DFT-PBEsol gives defect chalcopyrite Ga2ZnS4 a m_e* of 0.22 m_e.
DFT (r2SCAN) gives TaLiO3 (No. 63) a volume of 14.0 Å³ per atom. As measured, TaLiO3 (R3c) has a volume of 10.57 Å³/atom (293 K, diffraction).
SevenNet-0 (machine-learned potential) gives Ta2Si (No. 140) a ΔH_f of -0.59 eV atom⁻¹. In experiments on Ta2Si (I4/mcm), the formation enthalpy is -126.4 kJ/mol (tetragonal).
MACE-MPA-0 (machine-learned potential) gives NbTaO5 (No. 11) a ΔH_f of -2.88 eV atom⁻¹.
r2SCAN+rVV10 gives Ru2GdGe2 (No. 139) (+1% (001) biaxial strain) a magnetization M of 1.44 μB/atom. When unstrained Ru2GdGe2 (I4/mmm) is measured, the saturation moment per atom is 1.4 μB (in a saturating field, 2 K, vibrating-sample magnetometry).
PET-OMAD-S (machine-learned potential) gives 4H-Ge (+1% (0001) biaxial strain) a strain-induced change in total energy of 1.926 meV per atom and a mean biaxial stress (tension positive) of 1.328 GPa.
DFT-PBEsol predicts that InAuZnO4 (No. 160) has a computed bandgap energy of 0.00 eV.
DFT-PBEsol predicts that Al2InYO6 (No. 155) has a volume of 10.0 Å³ per atom.
DFT-PBE predicts that ordered Ga0.75Al0.25N (No. 8) (-2% (010) biaxial strain) has a strain-induced change in total energy of 10.90 meV per atom and a mean biaxial stress (tension positive) of -7.542 GPa.
DFT-PBE predicts that PtAl2 (P4/mmm) (remark: without LO-TO splitting) has a maximum zone-center phonon frequency (no LO-TO splitting) of 323 1/cm.
PET-OMat-S (machine-learned potential) gives Pb2SnSSe2 (Immm) (remark: without LO-TO splitting) a maximum zone-center phonon frequency (no LO-TO splitting) of 174 1/cm.
DFT (LDA) predicts that ordered W0.75Mo0.25O3 (No. 99) (under 8 GPa pressure) (remark: doubtful: the gap is so narrow that the bands may be inverted) has a m_e* of 0.21 m_e.
DFT-PBEsol gives A15 SnNb3 (under 9 GPa pressure) a N(E) within ~0.2 eV of E_F of 1.388 states/eV per atom.
PBE+D3(BJ) predicts that ordered GaSe0.5S0.5 (No. 156) has a volume of 23.1 Å³ per atom.
SevenNet-l3i5 (machine-learned potential) gives ordered In0.2Ga0.8P (No. 44) a ΔH_f of -0.37 eV atom⁻¹.
DFT-PBE predicts that AlCl3 (No. 221) (remark: without LO-TO splitting) has a maximum zone-center phonon frequency (no LO-TO splitting) of 263 1/cm.
SevenNet-0+D3(BJ) (machine-learned potential) gives ordered In0.5Al0.5Sb (No. 160) (uniaxial strain ∥ [0001]: -2%) (remark: without LO-TO splitting) a maximum zone-center phonon frequency (no LO-TO splitting) of 292 1/cm.
DFT-PBE predicts that ordered SnS0.5Te0.5 (No. 123) (at the lattice parameters of Ge2STe) has a mean NN distance of 2.877 Å and a mean Sn-site bond distance (CN = 6) of 2.877 Å.
RPBE predicts that CuIn4 (C2/m) (at 3 GPa) has a N(E) within ~0.2 eV of E_F of 0.418 states/eV per atom.
DFT (LDA) predicts that ordered In0.25Ga0.75Se (No. 156) has a ΔH_f of -0.54 eV atom⁻¹.
PET-OMAD-S (machine-learned potential) gives Ag7Li (No. 225) a softest optical mode frequency at q = 0 (negative if unstable) of 71.41 1/cm.
DFT-PBE gives Co2Pt2PdNi (C2/m) (+0.5% biaxial strain in the (001) plane) a magnetization M of 0.93 μB/atom.
DFT-PBEsol gives eskolaite (Cr2O3) (-1% (0001) biaxial strain) an a-axis lattice constant of 4.805 Å, a lattice constant c of 13.90 Å, a crystal density of 5.449 g/cc, a mean NN distance of 1.935 Å, a shortest bond length from Cr to its first coordination sphere of 1.935 Å and a longest center-to-vertex distance in the Cr coordination polyhedron of 1.998 Å. In the lab, unstrained Cr2O3 (R-3c) shows a = 4.961, c = 13.599 Å and a density of 5.21 g/cm³ (specific gravity).
PBE+U predicts that Ru3Gd5Be2 (No. 199) has a magnetization M of 3.60 μB/atom.
PET-OMat-S (machine-learned potential) predicts that beta-Ge3N4 (P63/m) has a ΔH_f of -0.10 eV atom⁻¹. As measured, Ge3N4 (phase not stated) has a formation enthalpy of -0.099 eV/atom (298 K).
DFT (LDA) gives chalcopyrite CuAlS2 (I-42d) a m_e* of 0.19 m_e. In the lab, it shows an electron mass of 0.12 m_e (single crystal, exciton reflectivity analysis).
DFT-PBE predicts that VInPb2O6 (No. 25) has a computed minimum direct energy gap of 1.254 eV.
GLLB-SC gives ordered Mg0.5Cd0.5Te (No. 160) (-3% (0001) biaxial strain) a m_e* of 0.15 m_e.
DFT-PBEsol gives rock-salt ZnO (remark: doubtful: it includes the strain energy of another functional's geometry) a structural energy difference relative to the P42/mnm form of 81.08 meV per atom.
DFT (r2SCAN) gives Ta (Im-3m) a volume of 18.2 Å³ per atom. As measured, Ta (Im-3m) has a volume of 18.06 Å³/atom (diffraction).
DFT-PBEsol gives Pb2RbTlI6 (No. 123) a computed minimum direct energy gap of 1.313 eV.
rev-vdW-DF2 predicts that ordered Hf0.4Zr0.6S1.4Se0.6 (No. 156) (+1.5% (0001) biaxial strain) has an a-axis lattice constant of 3.728 Å, a lattice constant c of 29.39 Å, a crystal density of 5.127 g/cc, a mean NN distance of 2.594 Å, a shortest bond length from Se to its first coordination sphere of 2.687 Å and a longest center-to-vertex distance in the Se coordination polyhedron of 2.705 Å.